r2SCAN run on CdSnSbP (Cc) finished: high-frequency dielectric constant ε∞ (r2SCAN) = 14.46
r2SCAN+rVV10 run on Pb₈Te (I4/mmm) finished: cell volume per atom = 30.5 Å3/atom
HSE06 run on AgNbO3 (R3c) finished: cell volume per atom = 12.3 Å3/atom; vs measured: AgNbO3 (Pbcm): volume 12.15 Å³/atom (292 K, diffraction)
HSE06 run on Na₅Zr₂F₁₃ (C2/m) finished: computed direct gap Eg^dir = 8.62 eV
r2SCAN run on ScIn₂ (010) (Cmmm) finished: molecular NH₃ adsorption energy (DFT, r2SCAN) = -1.11 eV
r2SCAN run on A15 Mo3Al (Pm-3n), (310) surface finished: E_surf = 3.09 J/m2
HSEsol run on Sr2GaSbO6 (I4/m) finished: formation energy = -2.40 eV per atom
RPBE run on NdRuGe (001) (P4/nmm) finished: E_ads(H) from RPBE = -0.01 eV, E_ads(N) from RPBE = 0.08 eV, RPBE adsorption energy difference E_ads(H) − E_ads(N) = -0.089 eV
r2SCAN run on WGe2 (Pnma), (001) surface finished: workfunction = 4.72 eV
r2SCAN run on Pm₄HgSe₃ (I4/mmm) finished: cell volume per atom = 27.1 Å3/atom
r2SCAN run on ThCo₂Ni₃ (221) (Cmmm) finished: E_surf = 2.05 J/m2
r2SCAN run on Mn₃Os₁₃ (Amm2) finished: K0 = 325 GPa